We ran DFT-PBEsol on KAg2PSe4 (I222) (in the KAu2PSe4 lattice) and found that its calculated lowest direct bandgap is 0.462 eV. When delafossite ScCuO2 (R-3m) ((11-20) biaxial strain, ε = +3%) is calculated with hybrid DFT (HSE06), the calculated lowest direct bandgap is 3.736 eV, the E(ε) − E(0) is 22.44 meV/atom and the mean in-plane stress σ∥ (positive = tensile) is 9.302 GPa. In experiments on unstrained ScCuO2 (3-layer polytype, R-3m), the optical gap is 3.88 eV (powder, UV-vis absorption spectra). When Mg2BeCd3Te6 (P3m1) ((0001) biaxial strain, ε = -1.5%) is calculated with DFT (r2SCAN), the calculated lowest direct bandgap is 1.594 eV. We ran GW (G0W0@r2SCAN) on HfTiO4 (I-4m2) and found that its calculated lowest direct bandgap is 4.289 eV. When In2W3O12 (Pbcn) (-1.5% biaxial strain in the (001) plane) is calculated with r2SCAN+D3(BJ)+SOC, the calculated lowest direct bandgap is 5.036 eV. We ran DFT-PBEsol on In6S7 (P2_1/m) ((010) biaxial strain, ε = -2.25%) (remark: doubtful: the gap is so narrow that the bands may be crossed or inverted) and found that its calculated lowest direct bandgap is 0.047 eV. Experimentally, unstrained In6S7 (P21/m) has a band gap of 0.93 eV (optical band-edge spectroscopy). We ran hybrid DFT (HSE06) on Al4ZrGeSe10 (Amm2) and found that its calculated lowest direct bandgap is 0.698 eV. We ran revTPSS on Pb3Ti2SnO9 (Cm) (uniaxial ε_[001] = -4.5%, ε⊥ = 0) and found that its calculated lowest direct bandgap is 2.564 eV. When K2CaPbBr6 (Fm-3m) is calculated with DSH, the calculated lowest direct bandgap is 5.904 eV and the median photon energy of the optical transitions is 9.387 eV. When RbTaBr6 (R-3m) (in the RbTaCl6 lattice) is calculated with hybrid DFT (HSE06), the calculated lowest direct bandgap is 2.840 eV and the direction-averaged hole mass mh (harmonic mean) is 1.145 m_e. We ran r2SCAN+D3(BJ) on ZrS3 (Cmcm) (at 1.5 GPa) and found that its calculated lowest direct bandgap is 1.176 eV. Measurements on ZrS3 (ZrSe3 type, P21/m) at ambient pressure find a smallest direct gap of 2.57 eV (single crystal, E perpendicular to b, optical absorption). We ran RS-DDH on IrNTe (P2_1/c) and found that its calculated lowest direct bandgap is 1.433 eV.